Simulation summary

| Formula | Space group | Case | observed | Method | Remark | Result |
|---|---|---|---|---|---|---|
| ordered ZnS₀.₇₅Te₀.₂₅ | R3m, No. 160 | - | - | GGA-PBEsol | - | mean atomic volume 21.2 Å³ per atom |
| TiPtAg | I4mm | on the lattice of TiNiAg | - | GGA-PBEsol | - | electronic density of states near the Fermi level (within about 0.2 eV) 0.522 states/eV per atom; mean Fermi velocity ⟨vF⟩ 3.491 10⁵ m/s |
| FrLuS₂ | P6₃/mmc, No. 194 | - | - | r2SCAN meta-GGA | - | low-frequency dielectric constant 12.0 |
| TiNb4 | Fmmm | - | - | HSE06 hybrid DFT | - | electronic density of states near the Fermi level (within about 0.4 eV) 1.148 states/eV per atom |
| Ga4AlSb4As | I-4m2 | - | - | r2SCAN meta-GGA | - | harmonic mean of the directional hole effective masses 0.092 m_0 |
| AlB₃PAs₃ | Pm, No. 6 | - | - | GFN1-xTB (tight binding) | - | lowest zone-centre optic mode frequency (negative when imaginary) -77.66 cm^-1 |
| BaSrLa4Zn2O10 | I422 | - | - | r2SCAN meta-GGA | - | harmonic mean of the directional hole effective masses 1.065 m_0; highest phonon frequency at q = 0 for the cell used in the calculation 633.1 cm^-1; BaLa₂ZnO₅–SrLa₂ZnO₅ mixing energy (I4/mcm endmembers as reference) 0.702 meV per atom |
| KICl₂ | C2/c, No. 15 | - | KICl2 (P21/c): volume = 33.47 Å³/atom (diffraction) | rMS-RPBEl | - | mean atomic volume 46.9 Å³ per atom |
| ordered ZrTe₀.₂₅Se₁.₇₅ | P3m1, No. 156 | - | - | DFT-LDA | doubtful: it includes the strain energy of another functional's geometry | ZrTe₂–ZrSe₂ mixing energy (P3̄m1 endmembers as reference) 5.907 meV per atom |
| HfW₂NbSi₄ | Pmm2, No. 25 | - | - | r2SCAN meta-GGA | - | mean atomic volume 15.6 Å³ per atom |
| LaAuZnP2 | P3m1 | - | - | PET-OMat-S (machine-learned potential) | without LO-TO splitting | highest-frequency Γ mode without LO–TO splitting 261 cm^-1 |
| TaMo₃Au₂ | Amm2, No. 38 | - | - | MS-PBEl | - | mean atomic volume 16.3 Å³ per atom |
| NbAsS | Immm, No. 71 | - | - | r2SCAN+D3(BJ)+SOC | doubtful: it includes the strain energy of another functional's geometry | E_form -0.88 eV per atom |
| 2H-SiC | P6₃mc, No. 186 | +1.5% shear strain between [1-100] and [11-20] | unstrained SiC (3-layer polytype, F-43m): highest zone-centre phonon = 795 cm⁻¹ (Raman) | GGA-PBEsol | without LO-TO splitting | highest-frequency Γ mode without LO–TO splitting 826 cm^-1 |
| Cr₂MoVN₄ | P3m1, No. 156 | - | - | MACE-MPA-0 (machine-learned potential) | without LO-TO splitting | highest-frequency Γ mode without LO–TO splitting 540 cm^-1 |
| InAlTeS₂ | Cm, No. 8 | - | - | r2SCAN+D3(BJ) | doubtful: two programs disagree under rVV10 | harmonic mean of the directional hole effective masses 2.711 m_0 |
| Nb₄W₅ | P3̄m1, No. 164 | - | - | PET-OMat-S (machine-learned potential) | - | stiffness matrix element C44 81.90 GPa; Voigt-Reuss-Hill Poisson ratio ν_VRH 0.359; longitudinal wave velocity of the polycrystalline aggregate 4.850 km/s; transverse sound velocity vt of the polycrystalline aggregate 2.271 km/s; Debye characteristic temperature from elastic data 295.9 K |
| TiTa2Nb3 | P4/mmm | - | - | GGA-PBEsol | - | E_form 0.03 eV per atom |
| RbCaAs | P4/nmm | - | - | SCAN | - | calculated bandgap energy 1.83 eV |
| Ga₂Al₃As₄Sb | R3m, No. 160 | - | - | DFT-LDA | doubtful: the gap is so narrow that the bands may be crossed or inverted | calculated bandgap energy 0.08 eV |
| Zr₂Hf₂CoIrSi₄ | C222, No. 21 | - | - | r2SCAN meta-GGA | - | E_form -0.59 eV per atom |
| Cd₂ZnSeTe₂ | Imm2, No. 44 | - | - | r2SCAN meta-GGA | - | mean atomic volume 30.7 Å³ per atom |
| HfNb₅Pd₂ | Immm, No. 71 | +2% biaxial strain in the (100) plane, other dimensions held | - | r2SCAN meta-GGA | - | lowest zone-centre optic mode frequency (negative when imaginary) 54.37 cm^-1 |
| InAlN2 | Cm | - | - | r2SCAN meta-GGA | - | average of the 4 shortest interatomic distances from the In site 2.136 angstrom |
| HfCuSn | P63mc | - | - | mBEEF | - | electronic density of states near the Fermi level (within about 0.2 eV) 0.355 states/eV per atom |
| CaMnF₆ | R3̄, No. 148 | -3% uniaxial strain along [0001] | - | HISS | - | calculated bandgap energy 6.86 eV |
| Pb3Sn2Se5 | Immm | on the lattice of Pb3Sn2S5 | - | r2SCAN meta-GGA | - | calculated bandgap energy 0.00 eV |
| RaAlInTe₄ | I222, No. 23 | +1.2% uniaxial strain along [100] | - | HSE06 hybrid DFT | - | mean atomic volume 38.9 Å³ per atom |
| CuAg₃ | P6̄m2, No. 187 | - | - | LDA+SOC | - | electronic density of states near the Fermi level (within about 0.2 eV) 0.297 states/eV per atom |
| Au2TeS3 | Cc | - | - | GGA-PBEsol | doubtful | harmonic mean of the directional hole effective masses 0.641 m_0 |
| Nb₂S₅ | Fdd2, No. 43 | - | - | AM05 | doubtful: it includes the strain energy of another functional's geometry | E_form -0.52 eV per atom |
| Mg₂GaAl₂ | P2/m, No. 10 | - | - | GGA-PBEsol | - | lowest zone-centre optic mode frequency (negative when imaginary) 66.28 cm^-1 |